Crystal	Space group	System	experiment	Theory	Remark	Volume per atom [A^3/atom]
HfAu2	I4/mmm	-	-	r2SCAN	-	18
Ti5Mo3C2N2	C2	-	-	PBEsol	-	12
TiSn₃S₄Te₄	C2	+0.75% (100) biaxial strain	-	r2SCAN	-	28
Ti₇Ni₆	R3̄m	-	-	HSE06	-	14
C₆F₂N₄S₂	P2₁/c	external pressure of 6 GPa	-	rVV10	-	11
ordered Ta₀.₂Nb₀.₈Ru	P2/m	external pressure of 2.5 GPa	-	PBEsol	-	15
Rb₃TaSeTe₃	R3m	-	-	PET-OMat-S (machine-learned potential)	-	44
Mg₂AgF₅	Cmcm	-	-	r2SCAN	-	12
Sr₂AuSn	Amm2	-	-	mBEEF	-	33
Zr₆CN₅	C2/m	-	-	SevenNet-0 (machine-learned potential)	-	12
Y4SnTe4	C2/m	+1.5% biaxial strain in the (100) plane	-	MACE-MPA-0 (machine-learned potential)	-	34
Ag₅Al	Cmmm	-	-	PET-OMat-S (machine-learned potential)	-	17
C₄H₄N₈	P2₁/c	-	volume = 10.18 Å³/atom (100 K, diffraction)	rVV10	-	10
Ti₃Co₂Cu₂	I4/mmm	-	-	MACE-MPA-0 (machine-learned potential)	-	14
Ag12In3Bi	Im-3m	-	-	PET-OMAD-S (machine-learned potential)	-	18
TaPtS2Se2	P2/m	at 4 GPa	-	rev-vdW-DF2	-	19
HfWAg	P4/nmm	-	-	r2SCAN	-	18
VMo₂TaSe₈	P3m1	-	-	rev-vdW-DF2	-	21
BaPdRhGe₂	F222	I4̄m2 atomic arrangement	-	MACE-MPA-0 (machine-learned potential)	doubtful	23
Sc₄RhCu₂In	R3̄m	-	-	PBEsol	-	18
Co₃CuAl₂	P3m1	-	-	EAM (force field)	doubtful: it relaxed to a cell whose proportions differ from the given one's by over 8%	13
BaPbMnO₄	I4mm	-	-	r2SCAN	-	14
BaSrGa₂F₁₀	Imm2	-	-	r2SCAN	doubtful	16
ordered NbSe₀.₅S₀.₅	Cm	-	-	PET-MAD-S 1.6 (machine-learned potential)	-	17